First-principles data

With PET-OMat-S (machine-learned potential), we obtain for hexagonal Li-Mg compound LiMg in P$\bar{6}$m2 a volume per atom of 21.1 Å³/atom.
Calculations on cubic ordered AlAs$_{0.25}$P$_{0.75}$ in P$\bar{4}$3m with PBE+D3(BJ) yield a volume per atom of 20.9 Å³/atom.
With PBE+U, we obtain for tetragonal EuGe$_2$P$_2$ in P4$_2$mc a volume per atom of 23.7 Å³/atom.
Calculations on Au with CHGNet 0.3.0 (machine-learned potential) yield a volume per atom of 18.1 Å³/atom. As measured, it has a volume of 16.96 Å³/atom (diffraction).
With LDA, we obtain for cubic LaTe (lanthanum telluride) in Pm$\bar{3}$m a volume per atom of 29.0 Å³/atom. In experiments on LaTe (Fm-3m), the volume is 33.11 Å³/atom (diffraction).
With SevenNet-l3i5 (machine-learned potential), we obtain for trigonal ordered Ge$_{0.25}$Si$_{0.75}$O$_2$ in P321 (P321 order with 12% unlike pairs) a volume per atom of 16.8 Å³/atom.
With PET-OMat-S (machine-learned potential), we obtain for TiCoNiSi6 in P3m1 a volume per atom of 14.2 Å³/atom.
With PET-OMat-S (machine-learned potential), we obtain for rhombohedral Ti$_2$CNb in R$\bar{3}$m (at 2 GPa) a volume per atom of 14.3 Å³/atom.
With r²SCAN, we obtain for VWSi4 in C2/m (+1% uniaxial strain along [010]) a volume per atom of 13.1 Å³/atom.
With GGA-PBEsol, we obtain for orthorhombic Ta$_2$Nb$_4$AsP$_5$ in Imm2 (-1.5% biaxial strain in the (001) plane) a volume per atom of 15.6 Å³/atom.
Calculations on NaCl-type ScBi with PET-OMat-S (machine-learned potential) yield a volume per atom of 27.5 Å³/atom.
Calculations on perovskite RbMnF3 in Pm-3m with SevenNet-0 (machine-learned potential) yield a volume per atom of 16.1 Å³/atom.
Calculations on SiGe in R-3m with AM05 yield a volume per atom of 21.5 Å³/atom.
Calculations on trigonal SnGeSi in P3m1 with GGA-PBEsol yield a volume per atom of 25.4 Å³/atom.
Calculations on trigonal CdSiCS in P3m1 (-0.5% uniaxial strain along [0001]) with SevenNet-0 (machine-learned potential) yield a volume per atom of 16.0 Å³/atom.
Calculations on trigonal In$_2$AlAs$_2$Sb in P3m1 (at 3 GPa) with rSCAN yield a volume per atom of 27.2 Å³/atom.